{"compound": "InWBa₂O₆", "space_group": "Fm-3m", "method": "PET-OMat-S (machine-learned potential)", "volume [Å³/atom]": 14.8}
{"compound": "Li2NiPbO4", "space_group": "P2/m", "method": "CHGNet 0.3.0 (machine-learned potential)", "volume [Å³/atom]": 10.8}
{"compound": "LiRb₂AsF₆", "space_group": "Fm-3m", "system": "-3.6% axial strain in the [001] direction", "method": "r2SCAN+D3(BJ)", "volume [Å³/atom]": 14.3}
{"compound": "Mn2IrCo2CuAl2", "space_group": "I222", "method": "SevenNet-0 (machine-learned potential)", "volume [Å³/atom]": 12.6}
{"compound": "Ni₂Ir₅", "space_group": "I4/mmm", "system": "P = 2 GPa", "method": "PET-OMat-S (machine-learned potential)", "volume [Å³/atom]": 13.4}
{"compound": "Ag₅Ti₂", "space_group": "I4/mmm", "method": "r2SCAN", "volume [Å³/atom]": 17.2}
{"compound": "CoLaSbS", "space_group": "R-3m", "method": "r2SCAN", "volume [Å³/atom]": 24.5}
{"compound": "Al₂ZnMg₂", "space_group": "P2/m", "method": "HSEsol+SOC", "volume [Å³/atom]": 18.3}
{"compound": "Ga₂CuHf", "space_group": "Cmcm", "system": "P = 4 GPa", "method": "r2SCAN+D3(BJ)", "volume [Å³/atom]": 15.0}
{"compound": "ZrHfSe2Te2", "space_group": "P2/m", "method": "rVV10", "volume [Å³/atom]": 28.9}
{"compound": "TiVO4", "space_group": "P212121", "method": "PBEsol", "volume [Å³/atom]": 10.3}
{"compound": "Cd₃PbSeTe₃", "space_group": "Pmm2", "system": "-0.5% (001) biaxial strain", "method": "PBEsol", "volume [Å³/atom]": 35.3}
{"compound": "ZnS2C2Se6F6", "space_group": "R-3", "method": "r2SCAN+D3(BJ)", "volume [Å³/atom]": 19.6}
{"compound": "PtLaMg", "space_group": "C2/m", "system": "P = 2 GPa", "method": "PET-OMAD-S (machine-learned potential)", "remark": "doubtful: it relaxed to a cell whose proportions differ from the given one's by over 8%", "volume [Å³/atom]": 22.9}
{"compound": "CuPdRh₆", "space_group": "C2/m", "system": "+0.75% (001) biaxial strain", "method": "r2SCAN", "volume [Å³/atom]": 13.7}
{"compound": "WAs", "space_group": "Pnma", "method": "HSE06", "volume [Å³/atom]": 16.0}
{"compound": "Ti₆O", "space_group": "P-31c", "system": "-2% (0001) biaxial strain", "method": "r2SCAN", "volume [Å³/atom]": 14.8, "lab value": "unstrained Ti6O (P-31c): volume = 15.49 Å³/atom (diffraction)"}
{"compound": "YSc2Ga3N6", "space_group": "Cm", "method": "PET-MAD-S 1.6 (machine-learned potential)", "volume [Å³/atom]": 11.2}
{"compound": "C7H8O2Te", "space_group": "P-1", "system": "+1.5% uniaxial strain along [010]", "method": "rVV10", "volume [Å³/atom]": 10.7}
{"compound": "Co₂CrGe", "space_group": "P4/mmm", "system": "+1.6% (110) biaxial strain", "method": "r2SCAN", "volume [Å³/atom]": 11.7}
{"compound": "In₆ScY", "space_group": "P4/mmm", "method": "r2SCAN", "volume [Å³/atom]": 23.7}
{"compound": "Nb7Mo", "space_group": "P4/mmm", "system": "+1.5% biaxial strain in the (110) plane", "method": "r2SCAN+D3(BJ)", "volume [Å³/atom]": 17.5}
{"compound": "Bi₂GaSr", "space_group": "P4/mmm", "method": "TM", "volume [Å³/atom]": 28.5}
{"compound": "NiWP", "space_group": "P-62m", "system": "-2.4% axial strain in the [0001] direction", "method": "MACE-MPA-0 (machine-learned potential)", "volume [Å³/atom]": 12.2}